Computed values

With HSE06, we obtain for MgCu2ZnAs2 in P4mm a net magnetic moment μ of 0.00 μ_B/atom.
Calculations on LiHfRhSn in F-43m with HSE06 yield a computed VBM–CBM gap of 1.74 eV.
With r2SCAN+rVV10, we obtain for BiInSe3 in Cmc2_1 a cell volume per atom of 30.1 Å³ per atom.
With r2SCAN+U, we obtain for K2CoVO4(OH) in P21 (element: V) a principal EFG component Vzz at V of -0.84 10²¹ V/m², a vanadium quadrupole asymmetry parameter of 0.46, a vanadium-51 quadrupolar coupling of 1.06 MHz and a highest ⁵¹V NQR frequency of 0.22 MHz.
With PBE, we obtain for TlF3 in Im-3 (no spin) a cell volume per atom of 18.5 Å³ per atom. When TlF3 (Pnma) is measured, the volume is 12.25 Å³/atom (diffraction).
With r2SCAN+U, we obtain for CoTiF8 in Cm a ΔEf of -2.61 eV/atom.
With a test of r2SCAN+U's magnetic order (no splitting calculated), we obtain for LaFe3(BO3)4 in R32 a mean altermagnetic spin-splitting energy calculated with the HSE06 hybrid functional of 0.000 eV.
With r2SCAN+rVV10, we obtain for CdAsP in P4_122 a computed VBM–CBM gap of 0.82 eV.
With r2SCAN, we obtain for NaOsB2O6 in P21 a ρ_calc of 4.70 g/cm³, an energy relative to competing phases of 32 meV per atom and a crystal binding energy relative to isolated atoms of 5.86 eV/atom.
With r2SCAN, we obtain for Li3Ti2O5 in C2/m a computed minimum direct energy gap of 0.51 eV.
With PBE, we obtain for Mg2SnTe4 in I-4 a cell volume per atom of 36.1 Å³ per atom.
With DD-r2SCANH, we obtain for K2MgCl4 in I4/mmm a computed VBM–CBM gap of 8.63 eV.
With r2SCAN, we obtain for Sc5Ta5Os6Pt2 in P4mm a cell volume per atom of 16.6 Å³ per atom.
Calculations on cobalt monogermanide in Pnma (treated as non-magnetic) with r2SCAN yield a shear modulus G of 80 GPa and a modulus of elasticity in tension of 207 GPa.
Calculations on (ClO2F)2(Cl2)(ClF3)2 in P-1 with r2SCAN yield a net magnetic moment μ of 0.00 μ_B/atom.
With r2SCAN, we obtain for Ag3P3H4 in C2/c a net magnetic moment μ of 0.00 μ_B/atom.
Calculations on FeCoSi in P6_3/mmc with r2SCAN yield a largest atom-resolved magnetic moment of 2.69 μB, a net magnetization of 1.14 T, an absolute spin polarisation at the Fermi level of 45 % and an energetic preference for ferromagnetism over the lowest-lying alternative ordering of 17 meV per magnetic atom.
With HSE06, we obtain for TlZnF3 in Pm-3m a computed VBM–CBM gap of 5.05 eV.
Calculations on Li2HfTeO6 in R3 with DD-r2SCANH with spin-orbit coupling yield a minimum direct energy gap less the fundamental gap with the dielectric-dependent hybrid DD-r²SCANH of 0.39 eV.
With r2SCAN, we obtain for LuRhSn in P-62m a ρ_calc of 10.97 g/cm³, a crystal binding energy relative to isolated atoms of 5.27 eV/atom and a density of states at the Fermi level of 0.53 per eV per atom.
With r2SCAN+U, we obtain for MnWCl5 in P-6 a cell volume per atom of 31.0 Å³ per atom.
With PBE, we obtain for Mg2NiGa in F-43m a ΔEf of -0.13 eV/atom.
With r2SCAN, we obtain for In4GaP5 in C2 a ΔEf of -0.40 eV/atom.
With r2SCAN+rVV10, we obtain for CsTl2SbF6 in P-1 a net magnetic moment μ of 0.00 μ_B/atom.
With r2SCAN, we obtain for LiPt2Si in I4/mmm (treated as non-magnetic) a cell volume per atom of 13.0 Å³ per atom.
Calculations on La8Y4Pd2In3 in I4/mmm with r2SCAN yield a ρ_calc of 6.40 g/cm³, a crystal binding energy relative to isolated atoms of 4.14 eV/atom and a density of states at the Fermi level of 0.91 per eV per atom.
Calculations on Ba2AlMoO6 in Fm-3m with r2SCAN yield a cell volume per atom of 12.4 Å³ per atom.
Calculations on La4Ni3O9 in Immm with r2SCAN yield a ΔEf of -2.69 eV/atom.
With r2SCAN+rVV10, we obtain for B8Se12S3I6 in P21/m a ΔEf of -0.14 eV/atom.
With r2SCAN, we obtain for BeSiO3 in P4122 a ρ_calc of 2.42 g/cm³, an energy relative to competing phases of 122 meV per atom and a crystal binding energy relative to isolated atoms of 6.29 eV/atom.
With an optimally tuned hybrid with spin-orbit coupling, we obtain for KIn(CN2)2 in C2/m a computed VBM–CBM gap of 4.87 eV.
Calculations on Li2AgBiO4 in P2/m with r2SCAN yield a computed minimum direct energy gap of 1.46 eV.